First-principles data

Formula & Symmetry & Theory & Result & lab value \\
\hline
defect stannite ZnGa₂Se₄ & - & r2SCAN & calculated min. direct gap 1.60 eV & band gap 2.32 eV (defective stannite, single crystal, 298 K, optical absorption) \\
monoclinic K₈Pd₃H₈ & C2/m & HSE06 & calculated min. direct gap 1.53 eV; calculated fundamental gap including spin–orbit effects 1.51 eV & - \\
cubic BaAg₄Cu₃F₁₂ & Im-3 & HSE06 & calculated min. direct gap 3.12 eV & - \\
tetragonal Ti₅Te₄ & I4/m & HSE06 & calculated min. direct gap 0.19 eV & - \\
Rb3CaSn2Cl9 & P-3m1 & HSE06 & calculated min. direct gap 3.08 eV; calculated fundamental gap including spin–orbit effects 2.89 eV; calculated smallest same-k valence-to-conduction gap with SOC 2.89 eV & - \\
Al2CTe & I-42d & GW (G0W0@r²SCAN) & calculated min. direct gap 1.72 eV; QP renormalization factor Z_VBM 0.78; quasi-particle pole strength at the conduction band bottom 0.80; calculated fundamental gap including spin–orbit effects 1.60 eV; calculated smallest same-k valence-to-conduction gap with SOC 1.60 eV & - \\
C2H10MoN2O10S2 & C2/c & HSE06 & calculated min. direct gap 4.37 eV; calculated fundamental gap including spin–orbit effects 4.36 eV & - \\
CsHgScSe3 & Cmcm & HSE06 & calculated min. direct gap 2.28 eV; calculated fundamental gap including spin–orbit effects 2.19 eV; calculated smallest same-k valence-to-conduction gap with SOC 2.19 eV & - \\
monoclinic Mg₅NiO₆ & C2/m & HSE06 & calculated min. direct gap 5.69 eV & - \\
hexagonal SrRuO₃ & P6₃mc & HSE06 & calculated min. direct gap 1.63 eV & - \\
tetragonal AgAlSe₂ & P4₂/m & HSE06 & calculated min. direct gap 3.74 eV; calculated fundamental gap including spin–orbit effects 3.26 eV & AgAlSe2 (I-42d): band gap 2.55 eV; AgAlSe2 (chalcopyrite, I-42d): band gap 2.55 eV \\
tetragonal RaWO₄ & I4₁/a & r2SCAN & calculated min. direct gap 5.35 eV; calculated fundamental gap including spin–orbit effects 5.29 eV & - \\
MnInSn2S5 & P21 & HSE06 & calculated min. direct gap 0.66 eV; calculated fundamental gap including spin–orbit effects 0.58 eV & - \\
monoclinic SnSe₅ & C2/m & HSE06 & calculated min. direct gap 1.30 eV; calculated fundamental gap including spin–orbit effects 0.77 eV; calculated smallest same-k valence-to-conduction gap with SOC 1.30 eV & - \\
monoclinic C₅H₆OS₂ & P2₁/c & HSE06 & calculated min. direct gap 4.27 eV; calculated fundamental gap including spin–orbit effects 4.19 eV & - \\
K2SeF6 & P-3m1 & HSE06 & calculated min. direct gap 5.73 eV; calculated fundamental gap including spin–orbit effects 5.22 eV & - \\
orthorhombic Rb₂Pd₃ZrS₆ & Fmmm & r2SCAN & calculated min. direct gap 1.51 eV & - \\
monoclinic NaV₄O₈ & Cm & HSE06 & calculated min. direct gap 1.51 eV & - \\
HgCd2Te2Se & Cmc21 & HSE06 & calculated min. direct gap 1.01 eV; calculated fundamental gap including spin–orbit effects 0.78 eV; calculated smallest same-k valence-to-conduction gap with SOC 0.78 eV & - \\
monoclinic Rb₆Te₂O₉ & C2/c & HSE06 & calculated min. direct gap 2.77 eV; calculated fundamental gap including spin–orbit effects 2.77 eV; calculated smallest same-k valence-to-conduction gap with SOC 2.77 eV & - \\
hexagonal Gd₃CdAlS₇ & P6₃ & HSE06 & calculated min. direct gap 3.31 eV & - \\
MnInF3 & P-1 & HSE06 & calculated min. direct gap 2.33 eV & - \\
orthorhombic CuAuS & Cmcm & HSE06 & calculated min. direct gap 1.75 eV; calculated fundamental gap including spin–orbit effects 1.55 eV; calculated smallest same-k valence-to-conduction gap with SOC 1.71 eV & - \\
RbMgScSe3 & P21/m & r²SCAN+rVV10 & calculated min. direct gap 2.15 eV & - \\